crystal  symmetry  system  functional  remark  result  expt.
In2NCl  Pmn21  -  rev-vdW-DF2  -  a 3.336 Å; unit-cell edge length b 10.40 Å; c-axis length 5.026 Å; density ρ 5.315 g cm⁻³; average nearest-neighbor distance 2.374 Å  -
ordered Sn0.25Ge0.25Si0.5O2  Cmmm  +0.8% biaxial strain in the (001) plane  RPBE+D3  -  electron effective mass m* 0.28 mₑ  -
hexagonal diamond Si  P63/mmc  -  PBEsol  -  Θ_D (elastic) 616.1 K  Si (Fd-3m): Debye temperature 645 K (compiled low-temperature limit)
TiPtAl2  Fm-3m  +1% uniaxial strain along [110]  AM05  -  net magnetization 0.49 μB/atom  -
LiAgGa2  Fm-3m  -  r2SCAN  -  V/N 16.1 A^3/atom  -
GdYPt2Bi2  R3m  -  PET-OMat-S (machine-learned potential)  without LO-TO splitting  highest-frequency Γ mode without LO–TO splitting 164 cm⁻¹  -
MoCrSb4  P2  -2% biaxial strain in the (010) plane  PET-OMat-S (machine-learned potential)  -  E(ε) − E(0) 9.881 meV atom⁻¹; mean in-plane stress (negative in compression) -3.522 GPa  -
Sr2Ti2Ir4Ga  C2/m  -  optB88-vdW  -  formation energy -0.59 eV per atom  -
TiNbN2  P4/mmm  -  PET-OMAD-S (machine-learned potential)  -  formation energy -1.56 eV per atom  -
ordered In0.5Ga0.25Al0.25Sb  Pm  +1.6% biaxial strain in the (100) plane  PET-OMAD-S (machine-learned potential)  -  E(ε) − E(0) 2.909 meV atom⁻¹; mean in-plane stress (negative in compression) 0.902 GPa  -
HfTiZr2O8  P-42m  +3% uniaxial strain along [001], other dimensions held  PBEsol  -  calculated direct band gap 3.440 eV  -
elemental gallium  Fmmm  -  PBE+D3(BJ)  -  electronic density of states near the Fermi level (within about 0.4 eV) 0.349 states/eV per atom  -
ordered Cd0.5Hg0.5S0.5Se0.5  P3m1  -  PBEsol+D3  -  calculated direct band gap 0.189 eV  -
InGa2AlSb4  R3m  +3% uniaxial strain along [0001]  r2SCAN  -  ⟨ε_⊥⟩ -0.556 %  -
ordered Mg0.25Zn0.75O  Cc  -2% biaxial strain in the (001) plane  LDA  -  direction-averaged hole mass m_h (harmonic mean) 0.711 mₑ; E(ε) − E(0) 4.307 meV atom⁻¹; mean in-plane stress (negative in compression) -2.970 GPa  -
hexagonal close-packed strontium  -  -  PBEsol  -  density ρ 2.775 g cm⁻³; average nearest-neighbor distance 4.192 Å; a 4.192 Å; c-axis length 6.889 Å; average distance from the Sr site to its 12 nearest neighbors 4.201 Å  density 2.55 g/cm³ (hcp, 521 K, X-ray), a = 4.32, c = 7.06 Å (hcp, higher-temperature allotrope)
BaLa3As3S  P-6m2  -  HSE06  -  calculated direct band gap 1.692 eV  -
rutile titanium(IV) oxide  -  +0.75% biaxial strain in the (001) plane  Buckingham (force field)  -  E(ε) − E(0) 1.584 meV atom⁻¹; mean in-plane stress (negative in compression) 3.309 GPa  -
Hg2Zn2SeSTe2  Pmm2  -  WC  doubtful: it includes the strain energy of another functional's geometry  formation energy -0.33 eV per atom  -
B2 CuZr  -  -  RPBE  -  electronic density of states near the Fermi level (within about 0.2 eV) 1.446 states/eV per atom; mean Fermi speed 2.782 10⁵ m/s  -
SrCaGaNbO6  I-4  -  r2SCAN  doubtful  direction-averaged hole mass m_h (harmonic mean) 1.919 mₑ  -
CdHgO2  P4/mmm  +2.4% biaxial strain in the (001) plane  PBEsol  -  V/N 13.9 A^3/atom  unstrained CdHgO2 (C2/m): volume 15.04 Å³/atom (diffraction)
AuAgIn6  R-3m  on the lattice of AuAgHg6  PBE  -  electronic density of states near the Fermi level (within about 0.2 eV) 0.445 states/eV per atom  -
CuZn2O3  Cm  -  PBEsol  -  formation energy -1.11 eV per atom  -
ordered GaTe0.5Se0.5  P-3m1  -  PBE+D3(BJ)  -  softest optical mode frequency at q = 0 (negative if unstable) 12.70 cm⁻¹  -
In3BP2As2  Pmm2  -  PET-OMAD-S (machine-learned potential)  -  bulk modulus K 69 GPa  -
HfSnO4  P-3m1  +2% biaxial strain in the (0001) plane, other dimensions held  LDA  -  calculated electronic band gap 1.80 eV  -
NaBCl4  Cmcm  -  PET-MAD-S 1.6 (machine-learned potential)  -  V/N 23.9 A^3/atom  -
Ni4N  Pm-3m  +0.5% biaxial strain in the (110) plane  r2SCAN  -  electronic density of states near the Fermi level (within about 0.2 eV) 1.376 states/eV per atom; spin polarization around the Fermi energy -71.03 %; largest atomic spin magnetic moment 0.817 Bohr magnetons  -
BaSrTi2O6  Pm  +1.5% uniaxial strain along [010]  rigid-ion Morse (force field)  doubtful  V/N 12.5 A^3/atom  -
ordered W0.5Mo0.5S2  -  nanosheet, +3% uniaxial strain in its plane, at right angles to a shortest lattice vector  PBEsol  -  a 3.125 Å; unit-cell edge length b 5.609 Å; average nearest-neighbor distance 2.395 Å; thickness between the outermost atoms 3.099 Å; shortest center-to-vertex distance in the Mo coordination polyhedron 2.393 Å; longest Mo–neighbour distance in the first coordination sphere 2.425 Å  -
Ba2ZnBi2  Ibam  -  MACE-MPA-0 (machine-learned potential)  -  V/N 38.6 A^3/atom  volume 36.96 Å³/atom (200 K, diffraction)